Calculated properties

HSE06+D3 gives BrF3Hg2 (Cm, monoclinic) a magnetic moment per atom of 0.00 Bohr magnetons per atom.
phonons alone in r2SCAN, at 300 K gives PPoY2 (R-3m, rhombohedral) an electron λ_mfp (300 K, r2SCAN) of 6.9 nm.
r²SCAN gives AsLiNi (Pnma, orthorhombic) a ΔH_f of -0.58 eV per atom.
HSE06+D3 gives Cs2(NO2)Cl (Pmc21) a volume of 24.9 A^3/atom.
r2SCAN+rVV10 gives HgInSb (P63/mmc) a mass density of 8.85 g/cc, a decomposition energy ΔE_d (compound minus competing phases) of 245 meV/atom, a cohesive energy of 1.95 eV per atom and a density of states at the Fermi energy of 0.211 per eV per atom.
r²SCAN predicts that GeYZn (P63/mmc, hexagonal) has a ΔH_f of -0.78 eV per atom.
HSE gives AsBr3CaSi (P3m1, trigonal) a theoretical band gap of 2.48 eV.
r2SCAN+rVV10 predicts that Zn(OH)Br (Pna21) has a magnetic moment per atom of 0.00 Bohr magnetons per atom.
r²SCAN gives Al2ZnZr (P42/mmc, tetragonal) a volume of 16.7 A^3/atom.
r2SCAN+rVV10 gives CCl2ScY (R3m, rhombohedral) a volume of 19.8 A^3/atom.
r²SCAN gives In2Lu (Cmmm, orthorhombic) a ΔH_f of -0.47 eV per atom.
a thermal average over PBEsol's bands (fitted to HSE06's) predicts that chalcopyrite copper aluminum disulfide (carriers: electrons) has a HSE06 conductivity effective mass of electrons of 0.364 m0.
r2SCAN+rVV10 predicts that Bi3Sn4 (R-3m, rhombohedral) (NSP calculation) has a theoretical band gap of 0.00 eV.
r²SCAN predicts that AgAlTe2 (I-42d) has a volume of 30.7 A^3/atom. Experimentally, it has a volume of 29.31 Å³/atom (diffraction).
r²SCAN gives marcasite-type RuAs2 (Pnnm) a mass density of 8.24 g/cc, a decomposition energy ΔE_d (compound minus competing phases) of -139 meV/atom and a cohesive energy of 4.46 eV per atom. Measurements on it find a density of 8.364 g/cm³ (loellingite, 298 K).
r²SCAN gives Al3Ca2Li (R-3m, rhombohedral) an electron-phonon resistivity at 300 K along the direction of highest conductivity of 17.24 μΩ-cm, a maximum-to-minimum directional resistivity ratio of 2.17, an electrical resistivity due to phonon scattering at 77 K, calculated with Ziman's formula and the r2SCAN functional of 2.46 μΩ-cm, a temperature coefficient of the phonon-limited resistivity at 300 K in r2SCAN of 0.38 % per K, a τ_Drude (300 K, r2SCAN) of 9.7 fs and a plasma energy ħω_p (r2SCAN) of 4.91 eV.
r²SCAN predicts that CsRaSn4 (F-43m, cubic) has a mass density of 6.70 g/cc, a decomposition energy ΔE_d (compound minus competing phases) of 143 meV/atom, a cohesive energy of 2.85 eV per atom and a density of states at the Fermi energy of 0.59 per eV per atom.
GGA-PBEsol gives Mg3NNa (P63/mmc, hexagonal) an electrical resistivity of a square nanowire 8 nm wide at 300 K of 46.2 μΩ-cm.
r2SCAN+rVV10 gives CuSe (copper(II) selenide) (F-43m, cubic) a magnetic moment per atom of 0.00 Bohr magnetons per atom.
r²SCAN gives ClILaO6Y (P2/c, monoclinic) a mass density of 5.24 g/cc and a cohesive energy of 4.92 eV per atom.
r²SCAN gives Ca3H4Tl (P4/mmm, tetragonal) a mass density of 3.97 g/cc, a decomposition energy ΔE_d (compound minus competing phases) of 36 meV/atom, a cohesive energy of 2.81 eV per atom and a density of states at the Fermi energy of 0.17 per eV per atom.
r2SCAN+rVV10 gives As3Cl2LiO4 (Pc, monoclinic) a mass density of 3.76 g/cc and a cohesive energy of 3.87 eV per atom.
r2SCAN, averaged at 300 K predicts that O3PoSr (Pnma, orthorhombic) has a mean hole effective mass m_h* of 0.15 m0.
r²SCAN predicts that Ba5Cu42P10 (P4/mmm, tetragonal) has a ΔH_f of -0.29 eV per atom.
r2SCAN+rVV10 gives LiNSn (P63mc, hexagonal) (remark: without LO-TO splitting) a highest-frequency Γ mode without LO–TO splitting of 557 cm^-1.
r²SCAN gives NiCuGa (P4mm) a mass density of 8.98 g/cc, a cohesive energy of 3.99 eV per atom and a density of states at the Fermi energy of 0.402 per eV per atom.
HSE gives F4NNaW (Cc, monoclinic) a theoretical minimum direct energy gap of 4.18 eV.
phonons alone in PBEsol, at 300 K gives BBeMo (P-6m2, hexagonal) an electronic mean free path ℓ at T = 300 K of 11.9 nm.
r²SCAN gives schiavinatoite (BNbO4) a high-frequency dielectric constant of 5.47, a lowest optic-mode frequency ω_opt,min of 150 cm^-1, a highest zone-centre vibrational frequency including the LO shift of 1143 cm^-1, a total bandwidth of hyperbolic dispersion of 419 cm^-1 and a wavenumber of the lowest infrared-active vibration of 311 cm^-1.
r²SCAN predicts that CaO2Tl2 (R-3m, rhombohedral) has an electronic part of the relative permittivity at the r²SCAN level of 6.15.
r²SCAN gives LiO2Tl (Fd-3m, cubic) (remark: without LO-TO splitting) a highest-frequency Γ mode without LO–TO splitting of 451 cm^-1.
GGA-PBE gives Ba4ORb2 (F-43m, cubic) a volume of 68.5 A^3/atom.